Calculated properties

thiogallate-type CdAl2Se4 / r2SCAN+rVV10 / density 4.48 g/cm³ / energy above competing phases -21 meV/atom / cohesive energy 3.76 eV/atom; vs measured: density 4.54 g/cm³ (tetragonal, chalcopyrite type, calculated from X-ray cell)
Lu24Cu7WO48 (P1, No. 1) / r2SCAN+U / shear modulus 73 GPa / Young's modulus 191 GPa
Ni2SiO4 (Fd-3m), neutral Ni vacancy, Ni-rich / r2SCAN+U / formation energy 4.72 eV
YScO3 (Ibca, No. 73) / PBEsol ΔSCF, scaled to measurement / estimated energy of Ce³⁺'s lowest 4f-5d absorption 2.71 eV
InSiTe3 (P-31m, No. 162), S(i) / the study of a defect in DD-RSH-CAM (with r2SCAN+rVV10's lattice and size correction) / defect's donor level by DD-RSH-CAM, below the conduction-band bottom 0.60 eV / defect's deepest level by DD-RSH-CAM, from the nearer band edge 0.47 eV
Cu2TiS4(013) slab (Imma, No. 74) / DFT-r2SCAN / work function 5.69 eV
La3ZnO(110) slab (Imma, No. 74) / DFT-r2SCAN / adsorption energy of whole N2 in r2SCAN -3.11 eV
Sr2Ti3Ta4O18 (P21/c, No. 14) / an optimally tuned hybrid with spin-orbit coupling / theoretical band gap 5.08 eV
Ca2GaSbO6(01-15) slab (R-3, No. 148) / DFT-r2SCAN (remark: may be polar) / surface energy 1.37 J/m²
Pd2Cu5(010) slab (C2/c, No. 15) / DFT-r2SCAN / surface energy 1.55 J/m²
Ca3Ta2O8 (I41/a), (121) surface / DFT-r2SCAN / ionization energy 5.88 eV
Au3(NO2)4(NO3)16As (P-1), (01-1) surface / r2SCAN+rVV10 / surface energy 0.15 J/m²
Hf6CoGa2 (P-62m, No. 189) / DFT-PBEsol / formation energy -0.41 eV per atom
RuIr2Si2(0001) slab (P-3m1, No. 164) / DFT-r2SCAN / adsorption energy of O by r2SCAN 0.22 eV / adsorption energy of CO by r2SCAN -2.03 eV / adsorption energy of O less that of CO by r2SCAN 2.252 eV
LaAlGe2O7 (P21/c, No. 14) / r2SCAN+rVV10 / density 5.16 g/cm³ / energy above competing phases 11 meV/atom / cohesive energy 5.99 eV/atom
TiHg (P4/mmm, No. 123) / revTPSS (remark: the magnetic order is undecided) / magnetic moment 0.00 μB per atom
Ni2Bi3 (R-3c, No. 167) / DFT-r2SCAN / shear modulus 35 GPa / Young's modulus 92 GPa
tetradymite-type Sb2Te2Se (R-3m, No. 166) / the single-layer tool (HSE06, on r2SCAN+rVV10's structure) / band gap of a free layer in HSE06 1.02 eV
Tl2Hg3S4 (C2/c), (001) surface / r2SCAN+rVV10 / semilocal electron affinity 3.48 eV / semilocal ionisation energy 5.25 eV
In27P26N (F-43m, No. 216) / DFT-r2SCAN / electronic permittivity by r2SCAN 9.98
K2AsH (Cmcm, No. 63), neutral Va(K), K-rich chemical potentials / DFT-r2SCAN / formation energy 2.10 eV
Zn4Se3S(11-20) slab (R3m, No. 160) / the study of adsorption in HSE06+D4 (starting from r2SCAN's structures) / adsorption energy of CO by HSE06+D4 -0.40 eV
Fe4Al3Si(110) slab (P4/mmm, No. 123) / DFT-r2SCAN / work function 4.56 eV
TbRhSn (P-62m, No. 189) / DFT-r2SCAN / energy of the cheapest swap of two unlike atoms 1.84 eV
BaSnO2 (Pmmn, No. 59) / r2SCAN+rVV10 / volume 23.7 Å³ per atom
Ca4Zr4SnGe7O28 (P1, No. 1) / DFT-r2SCAN / magnetic moment 0.00 μB per atom
NaBiO2(010) slab (C2/c, No. 15) / DFT-r2SCAN / surface energy 0.22 J/m²
LiBaLuS3 (C2/m, No. 12) / DFT-r2SCAN / volume 23.5 Å³ per atom
Y3ZnC3 (Pmma, No. 51) / r2SCAN+D4 / magnetic moment 0.00 μB per atom
beta-HfMo2O8 (C2/c, No. 15) / DFT-r2SCAN / elongation of the equilibrium shape 1.24 / flatness of the equilibrium shape 1.098 / share of the equilibrium shape on its main form of face 48 % / mean surface energy of the equilibrium shape 0.60 J/m² / formation energy of a 5 nm particle -2.482 eV per atom / sphericity of the equilibrium shape 0.88
Sc3SbTe2 (R-3m, No. 166) / r2SCAN+rVV10 / volume 25.3 Å³ per atom
Zr5Sn3P(11-21) slab (P63/mcm, No. 193) / DFT-r2SCAN / surface energy 1.73 J/m²